Computed values

formula  space group  system  functional  remark  result  experimental value
indium sulfide (InS)  Pnnm  calcium-for-indium substitution (Ca_In), sublattice concentration 1/16  DFT (PBEsol)  doubtful: it relaxed to a cell whose proportions differ from the given one's by over 8%  net spin moment of the cell 0.797 μB; largest spin moment on one atom 0.129 μB  -
magnesium vanadium oxide (Mg5VO6)  C2/m  (010) surface, film thickness 13.4 Å  HSEsol  doubtful  net magnetic moment 0.2 μB per atom  -
In3P2As  P63mc  (10-10) surface, film thickness 7.3 Å  r2SCAN meta-GGA  -  surface energy 0.6 J/m²  -
La3Pd intermetallic  Cmcm  neutral native lanthanum interstitial (La_i), 24-atom simulation cell  vdW-DF2  -  density of states within about 0.4 eV of the Fermi level 1.297 states/eV per atom  -
hafnium niobium vanadium nitride (Hf2NbVN4)  Cm  neutral vanadium vacancy (Vac_V), 32-atom cell, chemical potentials of the pure elements  DFT (PBEsol)  -  formation energy 1.2 eV  -
Pd4Au3Sn intermetallic  I4/mmm  (100) surface, film thickness 10.4 Å  r2SCAN meta-GGA  -  surface energy 1.2 J/m²  -
TiSnPt2S8  P2/m  neutral Sn-on-S antisite (site 4 of 4), 24-atom cell  DFT (PBEsol)  doubtful  net spin moment of the cell 0.000 μB  -
MAX-phase Nb2GaC  -  -  r2SCAN meta-GGA  -  volume 14 Å³ per atom  -
In2Ga2Se3Te  Pm  neutral selenium vacancy (V_Se) (site 2 of 6), 32-atom simulation cell  r²SCAN+rVV10  -  theoretical widest gap near the Fermi level 0.486 eV; theoretical gap between filled and empty levels 0.486 eV  -
RbHS  R3m  -  r2SCAN meta-GGA  -  volume 27 Å³ per atom  -
silver aluminum sulfide (AgAlS2)  Pna21  selenium-for-sulfur substitution (Se_S) (site 2 of 2), sublattice concentration 1/16  B3PW91  -  theoretical widest gap near the Fermi level 3.539 eV; theoretical gap between filled and empty levels 3.539 eV  undoped AgAlS2 (I-42d): band gap 3.13 eV (single crystal, room-temperature gap)
Mg3Zr intermetallic  P4/mmm  neutral magnesium-on-zirconium antisite (Mg_Zr), supercell of 32 atoms, under zirconium-rich conditions  HSE06 hybrid DFT  doubtful: it includes the strain energy of another functional's geometry  formation energy 0.1 eV  -
BaPdGa  P63/mmc  Sr substituting for Ba, 25% Sr  rev-vdW-DF2  -  density of states within about 0.4 eV of the Fermi level 0.740 states/eV per atom  -
CsCl-type RhIn  Pm-3m  germanium-for-indium substitution (Ge_In), sublattice concentration 1/16  MACE-MPA-0 (machine-learned potential)  -  substitution energy 0.3 eV  -
ytterbium aluminum germanide (YbAl2Ge2)  P-3m1  (0001) surface, film thickness 20.2 Å  HSE06 hybrid DFT  -  theoretical band gap 0.0 eV  -
InGaS2Se  Cm  (010) surface, 7.6 Å film  DFT (PBEsol)  -  electron affinity 4.2 eV  -
Pt3In intermetallic  C2/m  neutral nitrogen interstitial (N_i), supercell of 32 atoms, under platinum-rich conditions  r²SCAN+SOC  doubtful: it includes the strain energy of another functional's geometry  formation energy 2.9 eV  -
manganese iron nitride (MnFe3N4)  I-42m  chromium-for-manganese substitution (Cr_Mn), sublattice concentration 1/4  r²SCAN+rVV10  doubtful: the cells may be in different spin or electronic states, so their differences needn't come from the stated change  density of states within about 0.4 eV of the Fermi level 0.538 states/eV per atom; net spin moment of the cell 8.966 μB; largest spin moment on one atom 2.692 μB  -
Nb5Cr intermetallic  Cmmm  (010) surface, film thickness 13.4 Å  r2SCAN meta-GGA  -  mean distance to the nearest neighbour 2.657 Å; distance between the film's outermost nuclei 11.05 Å; shortest distance between two atoms 2.553 Å  -
In6GaTe4Se3  Cm  neutral indium vacancy (V_In) (site 3 of 6), 42-atom cell, chemical potentials of the pure elements  optB88-vdW  doubtful: it includes the strain energy of another functional's geometry  formation energy 0.2 eV  -
In  I4/mmm  substitutional lithium impurity (Li_In), sublattice concentration 1/32  DFT (PBEsol)  -  mean distance from the doped site to its 12 nearest neighbours 3.235 Å; change in volume per atom -1.242 %  -
tantalum aluminum silicide (TaAlSi)  P3212  -  HSE06 hybrid DFT  -  theoretical band gap 0.0 eV  -
titanium oxide (Ti2O3)  -  (11-20) film, ~8 Å thick, outermost O replaced by S  HSEsol  -  density of states within about 0.2 eV of the Fermi level 0.214 states/eV per atom  -
cobalt aluminum silicide (Co2AlSi)  Fm-3m  (110) surface, film thickness 5.9 Å  BEEF-vdW  -  net magnetic moment 0.0 μB per atom  -
Mg4RhCu intermetallic  I422  (100) surface, film thickness 6.3 Å  rMS-RPBEl  doubtful: it includes the strain energy of another functional's geometry  surface energy 1.3 J/m²  -
zirconium tungsten titanium telluride (Zr2WTiTe8)  C2/m  -  PET-OMat-S (machine-learned potential)  doubtful: it includes the strain energy of another functional's geometry  formation energy -0.6 eV per atom  -
sodium manganese tin selenide (Na2MnSnSe4)  P-4  neutral sodium vacancy (V_Na) (site 1 of 2), 32-atom cell, chemical potentials of the pure elements  rMS-RPBEl  doubtful: it includes the strain energy of another functional's geometry  formation energy 2.3 eV  -
Au4Sn2Bi3  C2/m  (010) surface, 8.4 Å film  HSE12s  -  work function 4.4 eV  -
FePd4 intermetallic  I4/m  (110) surface, film thickness 12.9 Å  r2SCAN meta-GGA  -  density of states within about 0.2 eV of the Fermi level 0.752 states/eV per atom; spin polarisation near the Fermi level -64.85 %; largest spin moment on one atom 3.516 μB  -
LiPd2 intermetallic  Fd-3m  neutral palladium vacancy (V_Pd), 24-atom simulation cell  DFT (PBEsol)  -  density of states within about 0.4 eV of the Fermi level 0.622 states/eV per atom  -
Y3NiZn2Al3 intermetallic  P-62m  (10-10) surface, film thickness 12.0 Å  DFT (PBEsol)  doubtful: the k-mesh, or the interpolation on it, may be too coarse  density of states within about 0.2 eV of the Fermi level 0.761 states/eV per atom  -
titanium carbide (Ti2C)  Pnma  -  r²SCAN+D3(BJ)-ATM  -  formation energy -0.8 eV per atom  -